When wadsleyite (magnesium orthosilicate) is calculated with r2SCAN meta-GGA, the self-trapping energy E<sub>ST</sub> of a hole is 1.04 eV and the STH level depth is 2.49 eV.
We ran r²SCAN0 on lead(II) molybdate [I4<sub>1</sub>/amd, tetragonal] and found that its calculated band gap is 5.05 eV.
When Ba<sub>2</sub>ScS<sub>3</sub> [C2/m, monoclinic] is calculated with r²SCAN+rVV10, the enthalpy of formation is -2.22 eV atom⁻¹.
When a H interstitial (H<sub>i</sub>) in ordered RhIn<sub>0.5</sub>Ga<sub>0.5</sub> [P4/mmm, tetragonal] is calculated with r2SCAN meta-GGA, the E<sub>b</sub> of one added H atom is -0.83 eV, the partial atomic volume of a single added H atom is 4.7 Å³ and the change in total magnetic moment of the cell on adding one H atom is 0.00 μ_B.
We ran RPBE on Y<sub>4</sub>Te<sub>4</sub>I [I4/m, tetragonal] (compare: mixture) and found that its V<sub>RPBE</sub> is 33.06 Å³/atom and its RPBE enthalpy of formation ΔH<sub>f</sub> at 0 K is -1.314 eV atom⁻¹.
When PdHf<sub>18</sub>Sn<sub>5</sub>O<sub>48</sub> [C2, monoclinic] is calculated with HSE06 hybrid DFT, the calculated band gap is 3.54 eV.
We ran r2SCAN meta-GGA on NaSiBO<sub>4</sub> [P1, triclinic] and found that its enthalpy of formation is -2.71 eV atom⁻¹.
When Y<sub>7</sub>As<sub>3</sub>Se<sub>6</sub> [R-3, rhombohedral] is calculated with r2SCAN meta-GGA, the net magnetization is 0.00 μB per atom.
Measurements on Cd0.25Zn0.75O (alloy, P63mc) find a band gap of 2.46 eV (film, near-band-edge luminescence). When ordered Cd<sub>0.25</sub>Zn<sub>0.75</sub>O [I-42m, tetragonal] is calculated with DD-r²SCANH with spin-orbit coupling, the calculated band gap is 2.33 eV.
We ran r²SCAN+rVV10 on HgMoTe2 [P63/mmc] and found that its average volume per atom is 26.8 Å³/atom.
We ran r2SCAN meta-GGA on Ni2Ga3 [P-3m1] and found that its average volume per atom is 13.6 Å³/atom.
When the (010) strontium lanthanum gallate surface [Cmcm, orthorhombic] is calculated with r2SCAN meta-GGA, the valence band maximum below the vacuum level is 4.50 eV.
When FeRuGa<sub>6</sub> [Cmmm, orthorhombic] is calculated with r2SCAN meta-GGA, the net magnetization is 0.00 μB per atom.
When rutile-type cobalt dioxide is calculated with r2SCAN meta-GGA, the density is 5.91 g cm⁻³, the energy above the convex hull of competing phases is -7 meV atom⁻¹, the atomisation energy per atom is 4.59 eV atom⁻¹ and the density of states at the Fermi level is 0.18 per eV per atom.
We ran r2SCAN meta-GGA on the (011) Pd<sub>5</sub>Tl<sub>3</sub> surface [Pbcm, orthorhombic] and found that its WF is 4.26 eV.
We ran r2SCAN meta-GGA on Ba2ZnO2F2 [Cmce] and found that its elastic shear modulus is 34 GPa and its elastic modulus is 87 GPa.